First-principles data

Calculations on Sr2Nb2S7 (Cmc2_1, No. 36) with PBEsol yield a V/N of 22.8 A^3/atom.
Calculations on CsNaSe (P-6m2, No. 187) with r2SCAN yield a V/N of 36.1 A^3/atom. Experimentally, CsNaSe (P4/nmm) has a volume of 33.56 Å³/atom (diffraction).
Calculations on ordered TiSi0.5Sn0.5 (I-4m2, No. 119) with PBEsol yield a ΔH_f of -0.44 eV atom⁻¹.
Calculations on LuSc2S4 (C2/m) with r2SCAN yield a V/N of 21.0 A^3/atom.
Calculations on AuPt2 (C2/m, No. 12) with r2SCAN yield a ΔH_f of 0.09 eV atom⁻¹.
Calculations on RbNaLiP (R3m, No. 160) with r2SCAN yield a ΔH_f of -0.49 eV atom⁻¹.
Calculations on Sr2BN2H (R-3m, No. 166) with PET-MAD-S 1.6 (machine-learned potential) yield a polycrystalline shear modulus in the Voigt-Reuss-Hill approximation of 14.35 GPa, an isotropic Young's modulus in the Voigt–Reuss–Hill (VRH) scheme of 38.24 GPa, a C11 of 77.11 GPa, a C12 of 38.96 GPa, a C13 of 24.37 GPa and a C33 of 39.69 GPa.
Calculations on ordered Li2S0.5Se0.5 (R-3m, No. 166) with PBEsol yield a C13 of 17.82 GPa, a C33 of 80.06 GPa, a C44 of 29.45 GPa, a Hill-averaged Poisson ratio of 0.193, an aggregate compressional wave velocity V_P of 5.751 km/s and a S-wave velocity of the polycrystalline material of 3.549 km/s.
With HSE06, we obtain for delafossite ScCuO2 (R-3m, No. 166) (+1.5% (11-20) biaxial strain, out-of-plane dimension fixed) (remark: without LO-TO splitting) an ω_max(Γ) of 668 cm^-1.
With PBEsol, we obtain for Na3TaSe2Po2 (Fmm2, No. 42) an electron effective mass m* of 0.78 mₑ.
Calculations on ScTlS2 (R-3m) with r2SCAN (remark: without LO-TO splitting) yield an ω_max(Γ) of 313 cm^-1.
Calculations on MoCu4 (R-3m) with PBEsol yield a ΔH_f of 0.17 eV atom⁻¹.
Calculations on B20 RuGe (P213) with PET-OMat-S (machine-learned potential) (remark: without LO-TO splitting) yield an ω_max(Γ) of 287 cm^-1.
Calculations on InB5P6 (R3, No. 146) with GFN1-xTB (tight binding) yield a polycrystalline shear modulus in the Voigt-Reuss-Hill approximation of 79.35 GPa, an isotropic Young's modulus in the Voigt–Reuss–Hill (VRH) scheme of 196.8 GPa, a C11 of 242.5 GPa, a C12 of 86.49 GPa, a C13 of 49.90 GPa and a C33 of 277.0 GPa.
Calculations on KLi2Sb (R3m, No. 160) with MVS (remark: doubtful) yield a reciprocal of the direction-averaged inverse hole effective mass of 0.477 mₑ.
Calculations on Ga7P3As4 (R3m, No. 160) with PET-OMAD-S (machine-learned potential) yield a polycrystalline shear modulus in the Voigt-Reuss-Hill approximation of 40.16 GPa, an isotropic Young's modulus in the Voigt–Reuss–Hill (VRH) scheme of 101.1 GPa, a C11 of 132.0 GPa, a C12 of 43.95 GPa, a C13 of 34.16 GPa and a C33 of 140.9 GPa.
With HSE06, we obtain for MgTiIrGa (F-43m, No. 216) (uniaxial strain ∥ [111]: +2%, transverse dimensions constant) a theoretical E_g (direct) of 1.685 eV, a strain energy per atom of 5.318 meV/atom and a stress along the uniaxial loading direction (positive for tension) of 5.793 GPa.
Calculations on CuHg2GaS4 (I-4, No. 82) with PET-OMAD-S (machine-learned potential) (remark: without LO-TO splitting) yield an ω_max(Γ) of 333 cm^-1.
With r2SCAN, we obtain for Sr3PCl3 (Pm-3m) a theoretical band gap E_g of 1.96 eV.
Calculations on monoclinic Cu2GeS3 (Cc) with HISS yield a V/N of 18.4 A^3/atom.
Calculations on indium orthotantalate (InTaO4) (Cmmm, No. 65) with r2SCAN yield a unit cell dimension a of 6.765 Å, a unit-cell edge length b of 6.990 Å, a c lattice constant of 3.151 Å, a density of 8.019 g/cm3, a mean distance to the closest neighbouring atom of 2.008 Å and a shortest Ta–neighbor distance in the first coordination shell of 1.959 Å.
Calculations on Ru2Rh (P-6m2) with LDA yield a DOS near E_F (about ±0.2 eV) of 0.953 states/eV per atom.
Calculations on gallium(I) chloride (GaCl) (Cmcm, No. 63) (+0.8% [001] uniaxial strain) with LDA (VWN) yield a theoretical band gap E_g of 0.00 eV.
Calculations on Sr2Ru2NiIrAs4 (C222, No. 21) (-3.6% biaxial strain parallel to (010)) with PET-OMat-S (machine-learned potential) yield a strain energy per atom of 22.19 meV/atom and an average in-plane stress (σ_xx + σ_yy)/2 (tensile > 0) of -5.260 GPa.
With SOGGA, we obtain for SrLu2S2H4 (I4/mmm, No. 139) a ΔH_f of -1.15 eV atom⁻¹.
With PET-MAD-S 1.6 (machine-learned potential), we obtain for CaTiPt2Sn (I-4m2) a softest optical mode frequency at q = 0 (negative if unstable) of 80.88 cm^-1.
Calculations on SrCaPt2Ga (Imm2, No. 44) with LDA (remark: doubtful: it includes the strain energy of another functional's geometry) yield a ΔH_f of -0.87 eV atom⁻¹.
With HSE06, we obtain for Ag5In (P-62m, No. 189) a DOS near E_F (about ±0.2 eV) of 0.225 states/eV per atom.
With PBEsol, we obtain for ordered Sn0.25Si0.75 (Pmma, No. 51) a DOS near E_F (about ±0.2 eV) of 0.169 states/eV per atom.
With PBEsol, we obtain for Sr2AgSn3 (Cm, No. 8) (remark: without LO-TO splitting) an ω_max(Γ) of 136 cm^-1.
Calculations on bismuth(III) telluride (Bi2Te3) (R3m, No. 160) with LDA (remark: doubtful: it includes the strain energy of another functional's geometry) yield a ΔE relative to R-3m of 17.16 meV/atom.
With HSE06, we obtain for Al4N3Sb (P3m1, No. 156) (at 3 GPa) a V/N of 13.6 A^3/atom.